How well do first-principles methods describe Sr4Mn3Ge3O15 (P63/m)?

Volume: calculated: r2SCAN 13.35 Å³/atom; r2SCAN+U 13.41 Å³/atom | experiment: 13.28 Å³/atom (293 K, diffraction)